When Zr3CoZn [Cmc21] is calculated with r2SCAN meta-GGA, the mean atomic volume is 19 Å³ per atom.
When TiGeMoS4 [P3m1] is calculated with r2SCAN+rVV10, the ρ_calc is 4.33 g/cm3, the decomposition energy ΔE_d (compound minus competing phases) is 141 meV per atom, the cohesion energy is 4.83 eV per atom and the D(E_F) is 0.33 per eV per atom.
We ran r2SCAN meta-GGA on LiBe2AlP2Se [P63] and found that its ρ_calc is 2.83 g/cm3, its decomposition energy ΔE_d (compound minus competing phases) is 87 meV per atom and its cohesion energy is 3.84 eV per atom.
We ran r2SCAN+DMFT at 600 K with a fixed double counting, paramagnetic on YFeSi [P4/nmm] (double counting: fixed, bands: r2scan, kelvin: 600) and found that its E_g (DMFT, paramagnetic) is 0.0 eV, its mass enhancement m*/m from DFT+DMFT is 1.20, its DMFT Sommerfeld coefficient per mole of formula units is 6.9 mJ/(mol K²), its largest long-lived local moment along one axis in paramagnetic DMFT is 0.20 μB and its largest equal-time local moment along one axis in DMFT is 1.65 μB.
We ran r2SCAN meta-GGA on the (100) facet of Zr4CoPd4Pb4 [P-42m] and found that its work function φ is 3.9 eV.
When ScMoN2 [R-3m] (NSP calculation) is calculated with r2SCAN meta-GGA, the mean atomic volume is 10 Å³ per atom.
We ran r2SCAN meta-GGA on YFe5 [F-43m] and found that its maximum local magnetic moment is 3.12 μB, its μ_0M is 1.64 T, its magnitude of the spin polarisation P at the Fermi energy is 83 % and its energy of the lowest non-ferromagnetic order relative to the ferromagnetic state is 112 meV per magnetic atom.
We ran r2SCAN meta-GGA on the (110) facet of Mn6GaSiC2 [Fm-3m] and found that its E_surf is 1.7 J/m2.
When CuBe2 [P-3m1] is calculated with r2SCAN meta-GGA, the shear modulus μ is 95 GPa and the elastic modulus is 234 GPa.
We ran r2SCAN meta-GGA on Sr5VSb4 [P1] (remark: the magnetic order is undecided) and found that its maximum local magnetic moment is 2.48 μB, its μ_0M is 0.01 T and its energy of the lowest non-ferromagnetic order relative to the ferromagnetic state is 0.0 meV per magnetic atom.
When V3SeF7 [C2/c] is calculated with r2SCAN+U, the ρ_calc is 3.70 g/cm3 and the decomposition energy ΔE_d (compound minus competing phases) is 58 meV per atom.
When Al2WO5 [P21/c] is calculated with HSE06 hybrid DFT, the E_f is -2.6 eV per atom.
When MnSi2 (manganese disilicide) [C2/m] is calculated with r2SCAN meta-GGA, the net magnetization is 0.0 μB/atom.
When Be2AlPN4 [I-42m] is calculated with AFQMC on the volume (with the RPA's size correction), the equilibrium volume V_0 from auxiliary-field QMC is 8.42 Å³ per atom, the ΔV/V (AFQMC − DFT) is 0.6 % and the bulk modulus K calculated with AFQMC is 232 GPa.
When CrTa2S2 [I4/mmm] is calculated with r2SCAN meta-GGA, the ρ_calc is 9.38 g/cm3, the decomposition energy ΔE_d (compound minus competing phases) is 228 meV per atom, the cohesion energy is 5.69 eV per atom and the D(E_F) is 0.49 per eV per atom.
When TiMn2C [I4/mmm] (double counting: fixed, bands: r2scan, kelvin: 600) is calculated with r2SCAN+DMFT at 600 K with a fixed double counting, the share of the density of states projected onto magnetic ions at the poorer gap edge in dynamical mean-field theory (0 if there is no gap or a wide band sets it) is 0.00 %.
When FeTa2Te6 [P-1] is calculated with r2SCAN+rVV10, the E_f is -0.3 eV per atom.
We ran r2SCAN+rVV10 on MgAlPO [Cmc21] and found that its mean atomic volume is 17 Å³ per atom.
We ran r2SCAN+rVV10 on La3MoAs5 [Pbam] and found that its E_f is -1.3 eV per atom.
When Ga2GeO5 [R-3m] is calculated with r2SCAN meta-GGA, the E_f is -1.8 eV per atom.
When FeCrV2O8 [P1] is calculated with r2SCAN+U, the E_f is -2.1 eV per atom.
We ran spin-polarised G0W0@HSE06 on Li2MgIn2VO6 [C2/m] (start: HSE06) and found that its height of the lowest empty d state above the conduction band bottom from one-shot GW on top of HSE06 is 3.79 eV.
When pyrite-type cobalt diselenide is calculated with r2SCAN meta-GGA, the mean atomic volume is 17 Å³ per atom. In experiments on CoSe2 (Pa-3), the volume is 16.76 Å³/atom (diffraction).
We ran r2SCAN meta-GGA on LiCa3Ni2N3 [Cccm] and found that its E_f is -0.8 eV per atom.
When Sc3Si4Bi3 [P2/m] is calculated with r2SCAN+rVV10, the mean atomic volume is 23 Å³ per atom.
When HfFeRh2 [Fm-3m] is calculated with r2SCAN meta-GGA, the stabilisation energy of spiral magnetic order with respect to the lowest-energy collinear order is 0.0 meV per magnetic atom, the spin rotation per unit length along the spiral propagation direction is 0 ° per nm, the spin-spiral turn angle between the closest neighbors that turn, measured from collinear alignment is 0.00 ° and the fractional lowering of the spin-twist energy by competing exchange is 25 %.
We ran DFT (PBEsol) on CuV2S4 [Fd-3m] and found that its bulk modulus B_0 is 104 GPa.
When BaMgSn2Se6 [C2/c] is calculated with r2SCAN+rVV10, the net magnetization is 0.0 μB/atom.
We ran r2SCAN meta-GGA on Sc3Ir4 [I4/mmm] (NSP calculation) and found that its E_f is -0.8 eV per atom.
We ran r2SCAN meta-GGA on MnRu3As8 [P2/m] and found that its maximum local magnetic moment is 3.01 μB, its μ_0M is 0.00 T, its magnitude of the spin polarisation P at the Fermi energy is 0.00 % and its energy of the lowest non-ferromagnetic order relative to the ferromagnetic state is -32 meV per magnetic atom.
When NaTlRhMo2O3(PO4)3 [P1] is calculated with r2SCAN+U, the calculated E_g (direct) is 0.86 eV.
When the (013) surface of AlTe2I [I212121] is calculated with r2SCAN meta-GGA, the E_surf is 0.1 J/m2.